DFT results

* CsInS₂ [No. 119]: DFT-HSE06 calculated band-gap energy 2.8 eV
* Li2HfP2 [P-3m1]: DFT-r2SCAN (remark: without LO-TO splitting) highest phonon wavenumber at q = 0 (without LO–TO splitting) 431 1/cm
* VTaP₂ [No. 44], on the lattice of VMoP2: optB88-vdW calculated band-gap energy 0.0 eV
* InGaN₂ [No. 115], +2% biaxial strain in the (100) plane: DFT-HSE06 calculated band-gap energy 1.1 eV; vs observed: In0.5Ga0.5N (alloy, wurtzite, P63mc): band gap 1.75 eV (film, 295 K, optical absorption)
* AuBiOSe [No. 67]: DFT-PBEsol DOS near EF (about ±0.2 eV) 0.035 states/eV per atom, Hill shear modulus 29.55 GPa, Young's modulus (Voigt–Reuss–Hill average) 79.63 GPa, Voigt-Reuss-Hill Poisson ratio ν_VRH 0.347, longitudinal acoustic velocity (polycrystalline average) 3.409 km/s, speed of sound (shear waves, polycrystal) 1.649 km/s
* Au2HPS4 [P1]: PET-MAD-S 1.6 (machine-learned potential) volume 24 Å³/atom
* LiHfIrSn [No. 216]: DFT (LDA) CBM effective mass 1.08 m_e
* Si₂Se [No. 11]: rVV10 volume 23 Å³/atom
* YClBr2 [C2/m], +0.75% biaxial strain in the (001) plane: DFT (LDA) (remark: without LO-TO splitting) highest phonon wavenumber at q = 0 (without LO–TO splitting) 265 1/cm
* LiBGeO4 [I-4], on the lattice of LiBSiO4: QSGW calculated band-gap energy 9.5 eV
* LaCaSi₄ [No. 191]: rSCAN (remark: doubtful: it includes the strain energy of another functional's geometry) ΔEf -0.5 eV atom⁻¹
* FrRbAg₂Te₂ [No. 164]: DFT-r2SCAN calculated band-gap energy 0.8 eV